Calculated properties

CdPbS2 (space group P4/mmm, tetragonal); GGA-PBE; DOS near EF (about ±0.2 eV) 0.131 states/eV per atom
MnP-type nickel monosilicide, -1.2% biaxial strain in the (001) plane; rSCAN; DOS near EF (about ±0.2 eV) 0.262 states/eV per atom
ZrTaC2 (space group R-3m); r²SCAN; DOS near EF (about ±0.2 eV) 0.232 states/eV per atom
Nb4AsP3 (space group Pmm2, orthorhombic); r²SCAN; DOS near EF (about ±0.2 eV) 0.127 states/eV per atom
V2Nb3CN4 (space group Immm, orthorhombic); WC; DOS near EF (about ±0.2 eV) 0.498 states/eV per atom
MnFePt6 (space group Fm-3m); GGA-PBE; DOS near EF (about ±0.2 eV) 0.840 states/eV per atom; near-EF spin polarization -1.03 %; highest spin moment of any atom 3.728 μ_B
Sr2RuO2S2 (space group Imm2, orthorhombic), +2% biaxial strain in the (001) plane; GGA-PBEsol (remark: doubtful: the average over energy may be far from the value at the Fermi level itself, and can even change the other way); DOS near EF (about ±0.2 eV) 0.559 states/eV per atom
MgFeClBr3, 2D sheet, +2% uniaxial strain in its plane, at right angles to a shortest lattice vector; GGA-PBEsol; DOS near EF (about ±0.2 eV) 0.658 states/eV per atom; near-EF spin polarization -100 %; highest spin moment of any atom 3.459 μ_B; E(ε) − E(0) 1.548 meV atom⁻¹; uniaxial stress as force per unit width (positive for tension) 0.685 N/m
NiSbTe4 (space group P2/m, monoclinic), +0.8% biaxial strain in the (010) plane; GGA-PBEsol; DOS near EF (about ±0.2 eV) 0.595 states/eV per atom
KPbAs (space group P63/mmc), on the lattice of KHgAs; GGA-PBEsol; DOS near EF (about ±0.2 eV) 0.491 states/eV per atom
CsTaTe3 (space group P63/mmc); r²SCAN; DOS near EF (about ±0.2 eV) 0.342 states/eV per atom
PtTe (space group P63/mmc, hexagonal); PBE+D3(BJ); DOS near EF (about ±0.2 eV) 0.558 states/eV per atom; average vF 6.390 10⁵ m/s; relative energy vs. the R-3m polymorph 109.2 meV atom⁻¹
HgInS2 (space group P63/mmc, hexagonal); GGA-PBEsol; DOS near EF (about ±0.2 eV) 0.258 states/eV per atom
PtNi3Ge4 (space group Pm), on the lattice of PtNi3Si4; GGA-PBEsol; DOS near EF (about ±0.2 eV) 0.278 states/eV per atom
TiZrN2 (space group P4/mmm, tetragonal); revTPSS; DOS near EF (about ±0.2 eV) 0.420 states/eV per atom; average vF 7.222 10⁵ m/s
TaNb2S6, 2D sheet, on the lattice of TaNb2Se6; GGA-PBE; DOS near EF (about ±0.2 eV) 0.572 states/eV per atom
Cd5Se2Te3 (space group C2/m, monoclinic); GGA-PBE (remark: doubtful); DOS near EF (about ±0.2 eV) 0.329 states/eV per atom
rock-salt HfN (space group Fm-3m); GGA-PBEsol; DOS near EF (about ±0.2 eV) 0.300 states/eV per atom; average vF 10.96 10⁵ m/s; Voigt–Reuss–Hill shear modulus 168.8 GPa; E_Hill 424.4 GPa; stiffness matrix element C11 650.2 GPa; stiffness matrix element C12 112.2 GPa; vs experiment: shear modulus = 202 GPa (cubic), Young's modulus = 420 GPa (ceramic, 298 K, 5% porosity), C11 = 679 GPa (rock salt), C12 = 119 GPa (rock salt)
In2CO (space group R3m); GGA-PBE; DOS near EF (about ±0.2 eV) 0.209 states/eV per atom
Nb2Se3Te, 2D sheet; PW91; DOS near EF (about ±0.2 eV) 0.885 states/eV per atom
RuCoPdSi6 (space group Imm2, orthorhombic); GGA-PBE; DOS near EF (about ±0.2 eV) 0.208 states/eV per atom
alpha-elemental tin (space group Fd-3m, cubic); GGA-PBEsol; DOS near EF (about ±0.2 eV) 0.069 states/eV per atom; Voigt–Reuss–Hill shear modulus 21.76 GPa; E_Hill 55.73 GPa; stiffness matrix element C11 62.71 GPa; stiffness matrix element C12 32.07 GPa; stiffness matrix element C44 27.54 GPa; vs experiment: C11 = 69 GPa (semiconducting form), C12 = 29 GPa (diamond), C44 = 36.2 GPa (inelastic neutron scattering); Sn (I41/amd): Young's modulus = 50 GPa (293 K, annealed); Sn (tetragonal, I41/amd): shear modulus = 18 GPa (298 K)
rock-salt yttrium monosulphide (space group Fm-3m, cubic); WC; DOS near EF (about ±0.2 eV) 0.440 states/eV per atom; average vF 8.993 10⁵ m/s
CsCl-type CdAg; GGA-PBEsol; DOS near EF (about ±0.2 eV) 0.250 states/eV per atom; average vF 14.60 10⁵ m/s; Voigt–Reuss–Hill shear modulus 21.16 GPa; E_Hill 59.21 GPa; stiffness matrix element C11 101.7 GPa; stiffness matrix element C12 96.20 GPa